HSE06 predicts that Cd2Pb2S3Se in R-3m, no. 166 has a computed smallest direct gap of 1.363 eV. HSE06 predicts that Ge3S2Se2Sn3Te2 in Cm, no. 8 (remark: doubtful: it relaxed to a cell whose proportions differ from the given one's by over 8%) has a computed smallest direct gap of 0.946 eV. HSE06 predicts that PdSnZr in F-43m, no. 216 (+2% (111) biaxial strain) has a computed smallest direct gap of 1.327 eV, an energy relative to the unstrained cell of 12.49 meV/atom and a mean in-plane stress, positive in tension of 4.681 GPa. HSE06+D3(BJ) gives H3F2 in P1 a computed smallest direct gap of 10.38 eV. HSE06 gives InN4Sc3 in Pmmn, no. 59 a computed smallest direct gap of 1.679 eV. PBEsol0 gives FMgO4PSr in C2/c, no. 15 a computed smallest direct gap of 8.239 eV, a shear modulus (Hill average) of 49.03 GPa, a Young's modulus (Hill average) of 126.6 GPa, a Poisson's ratio (Hill average) of 0.291, a longitudinal speed of sound in a polycrystal of 6.503 km/s and a transverse speed of sound in a polycrystal of 3.532 km/s. HSE06 gives AlGa3N4 in P-43m, no. 215 (+1.6% (001) biaxial strain) a computed smallest direct gap of 3.428 eV. Experimentally, AlGa3N4 (alloy, P63mc) has a band gap of 3.95 eV (film, 106 nm, 300 K, spectroscopic ellipsometry). HSE06 gives Cd3Se2Te3Zn2 in Imm2, no. 44 a computed smallest direct gap of 1.448 eV.